Calculated properties

When orthorhombic indium monosulfide (InS) (Pnnm, orthorhombic) is calculated with MACE-MPA-0 (machine-learned potential) (remark: doubtful: it relaxed to a cell whose proportions differ from the given one's by over 8%; without LO-TO splitting), the maximum zone-center phonon frequency (no LO-TO splitting) is 304 cm-1. Experiment gives it a highest zone-centre phonon of 317.6 cm⁻¹ (single crystal, 300 K, Raman scattering).
We ran r2SCAN meta-GGA on marcasite-type osmium diphosphide (remark: without LO-TO splitting) and found that its maximum zone-center phonon frequency (no LO-TO splitting) is 538 cm-1.
When tetragonal GaIn₃Se₄ (I-42m, tetragonal) (+1% biaxial strain in the (001) plane) is calculated with CHGNet 0.3.0 (machine-learned potential) (remark: without LO-TO splitting), the maximum zone-center phonon frequency (no LO-TO splitting) is 168 cm-1.
When CrF2 (P21/c) (+2.4% biaxial strain in the (100) plane) is calculated with DFT-LDA (remark: without LO-TO splitting), the maximum zone-center phonon frequency (no LO-TO splitting) is 493 cm-1.
We ran PET-MAD-S 1.6 (machine-learned potential) on BAlNSb (Pmm2) (remark: without LO-TO splitting) and found that its maximum zone-center phonon frequency (no LO-TO splitting) is 846 cm-1.
We ran DFT-LDA on orthorhombic phosphorus (P) (Cmce, orthorhombic) (at 1 GPa) (remark: without LO-TO splitting) and found that its maximum zone-center phonon frequency (no LO-TO splitting) is 452 cm-1. Experimentally, P (orthorhombic A17 black phosphorus, Cmce) at ambient pressure has a highest zone-centre phonon of 467 cm⁻¹ (Raman).
We ran MACE-MPA-0 (machine-learned potential) on orthorhombic SiGe (Pmma, orthorhombic) (remark: without LO-TO splitting) and found that its maximum zone-center phonon frequency (no LO-TO splitting) is 413 cm-1. Measurements on Si0.5Ge0.5 (diamond-type random alloy, Fd-3m) find a highest zone-centre phonon of 490 cm⁻¹ (film, 300 K, Raman scattering).
When NiAs-type niobium monosulfide is calculated with DFT (PBEsol) (remark: without LO-TO splitting), the maximum zone-center phonon frequency (no LO-TO splitting) is 399 cm-1.
When cubic rubidium sulfide (-2% biaxial strain in the (001) plane) is calculated with MACE-MPA-0 (machine-learned potential) (remark: without LO-TO splitting), the maximum zone-center phonon frequency (no LO-TO splitting) is 141 cm-1.
When cubic tungsten trioxide (WO₃) (Pm-3m, cubic) (-2% biaxial strain in the (110) plane) is calculated with DFT (PBE) (remark: without LO-TO splitting), the maximum zone-center phonon frequency (no LO-TO splitting) is 643 cm-1.
We ran GFN1-xTB (tight binding) on h-boron nitride (P6₃/mmc, hexagonal) (+1.6% uniaxial strain along [1-100], other dimensions held) (remark: without LO-TO splitting) and found that its maximum zone-center phonon frequency (no LO-TO splitting) is 1218 cm-1. As measured, unstrained BN (hexagonal, AA' stacking, P63/mmc) has a highest zone-centre phonon of 1366 cm⁻¹ (Raman spectroscopy).
When hexagonal MoWS₂Se₂ (P-6m2, hexagonal) (-0.5% biaxial strain in the (0001) plane) is calculated with GFN1-xTB (tight binding) (remark: doubtful: it relaxed to a cell whose proportions differ from the given one's by over 8%; without LO-TO splitting), the maximum zone-center phonon frequency (no LO-TO splitting) is 400 cm-1.